Simulation summary

* rhombohedral Cr2S3 (R-3): MS2 largest spin moment on one atom 2.766 μB [observed: ordered moment = 1.72 μB (β, for Cr, 4.2 K, Cr I site)]
* corundum-type Ti2O3 (R-3c): GGA-PBE density 4.535 g/cm³, mean distance to the nearest neighbour 2.022 Å, lattice constant a 5.101 Å, lattice constant c 14.01 Å, mean distance from Ti to its 6 nearest neighbours 2.050 Å [observed: density = 4486 kg/m³ (corundum, calculated density), a = 5.148, c = 13.636 Å (298 K)]
* SeS2 (C2): PBE0 (remark: doubtful: it includes the strain energy of another functional's geometry) energy of mixing from Se and S in the P3121 structure 35.12 meV/atom
* InGaAl4P4As2 (C2), Ge substituting for As, 1 in 6: r²SCAN lattice constant a 5.595 Å, lattice constant b 16.94 Å, lattice constant c 5.597 Å, mean distance from the doped site to its 4 nearest neighbours 2.481 Å, change in volume per atom 0.242 %
* zinc metagermanate ilmenite (11-20) surface, slab thickness = 5.0 Å: GGA-PBEsol electron affinity 5.02 eV
* TaNb3C3 (R3m, no. 160), Mo substitutional on Nb (site 2 of 3), ε_biaxial = +1.5%, strain plane (0001) in the ordered-cell basis, doping level 1/12: PET-OMAD-S (machine-learned potential) substitution energy 0.54 eV
* Mg2Al5 (I4/mmm, no. 139), Hg substitutional on Mg, 1-in-10 replacement: r²SCAN density of states within about 0.4 eV of the Fermi level 0.350 states/eV per atom
* HfSn3S8 (C2/m, no. 12), 2D sheet, 1L: PBE+D3(BJ) electron affinity 5.78 eV
* SrGa2 (strontium digallide) (P6/mmm, no. 191), neutral Sr vacancy defect, strontium-rich, 24 atoms/cell: GGA-PBE (remark: doubtful: it includes the strain energy of another functional's geometry) defect formation energy 3.16 eV
* TiCd (P4/nmm): PET-OMat-S (machine-learned potential) energy of formation -0.07 eV per atom
* fully lithiated graphite (LiC6), (10-10)-oriented surface, slab thickness = 7.5 Å: SevenNet-l3i5 (machine-learned potential) surface energy 2.78 J/m²
* AgP2 (silver diphosphide) (P2_1/c, no. 14): GGA-PBEsol shortest distance between two atoms 2.195 Å
* SnGeSe2 (Pmc2_1, no. 26): rVV10 lattice constant a 4.081 Å, lattice constant b 4.578 Å, lattice constant c 11.53 Å
* Sn3SiC4 (P-43m, no. 215), neutral H interstitial, 32-atom supercell, elemental reference states: MACE-MPA-0 (machine-learned potential) defect formation energy 0.71 eV
* CdTiCl6, Hf substitutional on Ti in a sheet, 1-in-4 replacement: r²SCAN (remark: doubtful: it includes the strain energy of another functional's geometry) substitution energy -1.81 eV
* Zn2SeS (P-4m2, no. 115), neutral Se vacancy defect, 32-atom supercell, elemental reference states: GGA-PBE defect formation energy 3.30 eV
* Pb2ZrTiO6 (lead zirconate titanate 50/50) (Pmm2, no. 25), neutral Ti antisite on the Pb site, 30-atom host supercell: HSEsol computed widest gap near the Fermi level 1.611 eV, computed gap between filled and empty levels 1.191 eV, net spin moment of the cell 2 μB, largest spin moment on one atom 0.754 μB
* rhombohedral elemental bismuth (0001) surface, slab thickness = 15.5 Å: r2SCAN+D4 (remark: doubtful) work function 4.12 eV [observed: Bi (R-3m): work function = 4.25 eV (photoelectric)]
* Ta3Nb5N8 (P3m1, no. 156), O substitutional on N (site 1 of 8), doped with 12.5% oxygen: GGA-PBEsol density of states within about 0.4 eV of the Fermi level 0.203 states/eV per atom
* In5GaTe6, 2D sheet: r²SCAN ionization potential 5.64 eV
* GeSiCSn (Pm, no. 6), B substitutional on C (next to 3 Si and 1 Sn), doped with 8.33% boron: GGA-PBEsol density of states within about 0.4 eV of the Fermi level 0.079 states/eV per atom
* In2NP (110) surface (Pmc2_1, no. 26), slab thickness = 10.0 Å: r2SCAN+D4 (remark: doubtful: it includes the strain energy of another functional's geometry) surface energy 0.84 J/m²
* TiRu2Al (P4/mmm, no. 123): PET-OMAD-S (machine-learned potential) energy of formation -0.74 eV per atom
* Mo3IrCuAl3 (P3m1, no. 156): DFT-LDA density of states within about 0.4 eV of the Fermi level 0.624 states/eV per atom
* CdO (F-43m): HSE computed smallest direct gap 0.999 eV [observed: CdO (rocksalt, Fm-3m): smallest direct gap = 2.3 eV (optical band gap)]
* Hf2ZrWC4 (C2/m): PET-MAD-S 1.6 (machine-learned potential) shear modulus (Hill average) 158.3 GPa, Young's modulus (Hill average) 391.0 GPa, Poisson's ratio (Hill average) 0.235, longitudinal speed of sound in a polycrystal 6.219 km/s, transverse speed of sound in a polycrystal 3.662 km/s, elastic Debye temperature 528.4 K
* ScHfRu2 (110) surface (P4/mmm, no. 123), slab thickness = 4.6 Å: GGA-PBEsol computed band gap 0.00 eV
* HfZrS4 (C2/m): GGA-PBEsol (remark: doubtful: it includes the strain energy of another functional's geometry) energy of formation -1.68 eV per atom
* BN (boron nitride) (P-6m2, no. 187), 2D sheet, 2L: DFT-LDA (remark: doubtful) electron affinity 1.92 eV [observed: BN (cubic, F-43m): electron affinity = -0.3 eV]
* Cu2GaAlO4 (C2/m, no. 12), neutral Cu vacancy defect, 32-atom supercell at +2.4% equibiaxial strain parallel to (10-10), pure elements as reservoirs: SevenNet-0+D3(BJ) (machine-learned potential) defect formation energy 1.01 eV
* RhPt (10-10) surface (R-3m, no. 166), slab thickness = 4.7 Å: GGA-PBEsol mean distance to the nearest neighbour 2.568 Å, distance between the film's outermost nuclei 4.154 Å, shortest distance between two atoms 2.529 Å
* Ge2Sn6PO15 (Pmm2): GGA-PBEsol largest spin moment on one atom 0.286 μB